DFT results

Task: estimate the optB86b-vdW result for orthorhombic HfNbLiCuSn₄ [Pmm2].
Answer: cell volume per atom 19 Å^3/atom

Task: estimate the r2SCAN result for monoclinic Ru₄Fe₂NiAl₇ [C2/m] (remark: doubtful: it includes the strain energy of another functional's geometry).
Answer: ΔEf -0.6 eV/atom

Q: What does PBEsol0 give for orthorhombic MgAg₂SnS₄ [I222]?
A: The computed min. direct gap is 3.382 eV.

Task: estimate the PBEsol+SOC result for cubic Fe [Fm3̄m] (parallel spin configuration).
Answer: magnetic moment 0.0 μ_B/atom
In the lab, Fe (bcc, Im-3m) shows a saturation moment per atom of 2.2 μB.

Q: What does PBEsol give for monoclinic CdAl₄SbAs₃Se [Pm] ((100) biaxial strain, ε = +2.25%)?
A: The cell volume per atom is 26 Å^3/atom.

Task: estimate the HSE06+D3 result for triclinic C₄H₅NO₄S [P1̄] ((001) biaxial strain, ε = +1.5%).
Answer: computed E_gap 5.0 eV

Q: What does MGGAC give for cubic MnRu [Pm3̄m]?
A: The magnetic moment is 1.6 μ_B/atom.

Task: estimate the PBEsol result for trigonal LuScSe₂ [P3̄m1].
Answer: ΔEf -1.7 eV/atom

Task: estimate the PBEsol result for orthorhombic NaMg₃CdP₃ [Pmm2].
Answer: softest optical mode frequency at q = 0 (negative if unstable) -59.96 cm-1

Q: What does HSE06 give for SrSn5Te6 [C2/m]?
A: The computed min. direct gap is 0.744 eV and the reciprocal of the direction-averaged inverse hole effective mass is 0.119 m_0.

Task: estimate the HSEsol result for Ga2PAs [P3m1].
Answer: computed E_gap 1.6 eV
When GaP0.5As0.5 (alloy, F-43m) is measured, the band gap is 2.05 eV.

Q: What does PBEsol give for orthorhombic BeHg₃Se₂Te₂ [Pmm2]?
A: The cell volume per atom is 28 Å^3/atom.